* CdInSbSe in R3m: PBEsol volume 31.6 Å³ per atom
* Ge$_{2}$TeS$_{3}$ in C2, No. 5, under uniaxial strain of +0.5% in the [010] direction: r2SCAN volume 27.5 Å³ per atom
* AlIn$_{5}$N$_{6}$ in Pm, No. 6: PET-MAD-S 1.6 (machine-learned potential) volume 14.6 Å³ per atom
* SnCuAgTe$_{3}$ in P2$_{1}$/m, No. 11: r2SCAN volume 26.6 Å³ per atom
* SnHfSr$_{2}$O$_{6}$ in P4/mmm, No. 123: SevenNet-0 (machine-learned potential) volume 14.1 Å³ per atom
* BaInAlF6 in P312: PET-MAD-S 1.6 (machine-learned potential) volume 18.4 Å³ per atom
* β-lead(II) oxide in Pbcm, No. 57, under uniaxial strain of +1.6% in the [001] direction: rev-vdW-DF2 volume 19.7 Å³ per atom [observed: unstrained PbO (Pbcm): volume 19.08 Å³/atom (diffraction)]
* V$_{2}$NbC$_{2}$ in R-3m, No. 166: PET-OMAD-S (machine-learned potential) volume 10.9 Å³ per atom
* C20H19NO4 in P-1, -1.2% biaxial strain in the (010) plane: rVV10 volume 9.3 Å³ per atom [observed: unstrained C20H19NO4 (P-1): volume 9.79 Å³/atom (173 K, diffraction)]
* Ni$_{4}$VHfSi$_{4}$ in Cmmm, No. 65: vdW-DF3-opt2 volume 12.9 Å³ per atom
* Al$_{2}$MoNb$_{3}$B$_{2}$ in P3m1, No. 156: HISS volume 14.5 Å³ per atom
* HfCd$_{4}$GeO$_{8}$ in C2/m, No. 12: PBEsol volume 13.4 Å³ per atom